First-principles data

When SrCuBS4 [I-4] is calculated with r2SCAN, the volume is 20.0 A^3/atom. In experiments on MgCO3 (R-3c), the volume is 9.29 Å³/atom (diffraction). When magnesite (MgCO3) is calculated with r2SCAN, the volume is 9.3 A^3/atom. When TaPdPt2 [Pmmn] is calculated with r2SCAN, the volume is 15.4 A^3/atom. When Hf2TaN2 [R3m] is calculated with PBEsol, the volume is 13.0 A^3/atom. When KGeSb [Pnma] is calculated with r²SCAN+rVV10, the volume is 35.1 A^3/atom. When NaMo2O4 [P-1] is calculated with r²SCAN+U, the volume is 13.6 A^3/atom. We ran rev-vdW-DF2 on CuTa4Te4 [Pbam] and found that its volume is 25.6 A^3/atom. When CsBSe2 [R-3c] is calculated with HSE06, the volume is 36.2 A^3/atom. We ran r2SCAN on La2ZnO4 [Pnma] and found that its volume is 17.2 A^3/atom. We ran PBEsol on Li7MgCu4Ge4 [P-43m] and found that its volume is 13.1 A^3/atom. Measurements on As2S3 (P21/c) find a volume of 23.14 Å³/atom (diffraction). We ran r²SCAN+rVV10 on As2S3 [P31] and found that its volume is 25.9 A^3/atom. When (BF3)(CF4)2(ClO2F) [P1] is calculated with r²SCAN+rVV10, the volume is 13.3 A^3/atom. When Cs2BeGeTe4 [C2/c] is calculated with r²SCAN+rVV10, the volume is 37.1 A^3/atom. We ran r2SCAN on NiPt7Si4 [P-42m] and found that its volume is 15.1 A^3/atom. We ran r2SCAN on TiNiGe half-Heusler and found that its volume is 14.8 A^3/atom. When TcI3 [Pmmn] is calculated with r²SCAN+rVV10, the volume is 34.1 A^3/atom. We ran r²SCAN+rVV10 on SrPbO2 [P21/m] and found that its volume is 19.2 A^3/atom. We ran r2SCAN on MgTi3N4 [Pm-3m] and found that its volume is 9.5 A^3/atom. We ran vdW-DF3-opt2 on CsKCl [R3m] and found that its volume is 51.3 A^3/atom. We ran r²SCANh on TlAgS2 [I-42d] and found that its volume is 25.6 A^3/atom. When NbMoGa8 [Pm-3m] is calculated with r2SCAN, the volume is 20.8 A^3/atom. We ran r²SCAN+U+rVV10 on V(O2)F3 [Cmcm] and found that its volume is 13.1 A^3/atom. Measurements on BP (F-43m) find a volume of 11.77 Å³/atom (diffraction). When BP [P63mc] is calculated with r²SCAN+rVV10, the volume is 11.6 A^3/atom. When Cu3InTe2I2 [P-4m2] is calculated with r2SCAN, the volume is 28.9 A^3/atom. In the lab, VO2 (Pnma) shows a volume of 11.21 Å³/atom (diffraction). We ran r²SCAN+U on paramontroseite VO2 and found that its volume is 10.7 A^3/atom. We ran r2SCAN on NbAl4 [I4/m] and found that its volume is 16.0 A^3/atom. We ran vdW-DF-cx on GeSbTe3 [R3m] and found that its volume is 29.1 A^3/atom. We ran r2SCAN on Be4SnAs11 [C2/m] and found that its volume is 21.3 A^3/atom. When Sn (I41/amd) is measured, the volume is 27.06 Å³/atom (298 K, diffraction). When type-I clathrate Sn [Pm-3n] is calculated with HSE06, the volume is 39.5 A^3/atom. We ran HSE06+D3 on ordered Sn0.5Si0.5F3 [R-3m] and found that its volume is 11.8 A^3/atom. In experiments on BiO2 (P21/m), the volume is 23.80 Å³/atom (298 K, diffraction). We ran r2SCAN on BiO2 [Fm-3m] and found that its volume is 13.5 A^3/atom. We ran r²SCAN+U+rVV10 on V2OF9 [Cm] and found that its volume is 13.3 A^3/atom.